Calculated properties

Zn3MnO4 (space group Pm-3m)
functional: PBEsol
largest single-site spin moment (m_max): 4.271 Bohr magnetons

V2W3C2N3 (space group Pm), (001) biaxial strain, ε∥ = +3%, ε⊥ = 0
functional: PBEsol
calculated energy gap: 0.00 eV

MoReS4 (space group Cm), under uniaxial strain of -2.4% in the [010] direction
functional: PBEsol
N(E) within ~0.2 eV of EF: 0.406 states/eV per atom

niobium pentoxide (Nb2O5) (space group I4/mmm)
functional: PBE
volume per atom: 19.2 Å³/atom
measured: Nb2O5 (C2/c): volume 11.91 Å³/atom (diffraction)